Calculated properties

| formula | symmetry | system | theory | result | measured |
|---|---|---|---|---|---|
| orthorhombic Co2Ni3 | #65 | - | GGA-PBEsol | mean atomic volume 10.6 Å3/atom | - |
| monoclinic FeGeO2 | #8 | - | r2SCAN+rVV10 | mh* (harmonic average over directions) 2.200 m_e; maximum local spin moment 3.507 Bohr magnetons | - |
| tetragonal Al4Cu3La2Mg | #115 | -2.4% (100) biaxial strain | GGA-PBEsol | electronic density of states near the Fermi level (within about 0.2 eV) 0.651 states/eV per atom; energy difference ΔE with respect to the unstrained lattice 8.224 meV per atom; mean biaxial stress (tension positive) -3.333 GPa | - |
| NaCl-type YbAs | - | - | HISS | mean atomic volume 25.5 Å3/atom | volume = 23.12 Å³/atom (diffraction) |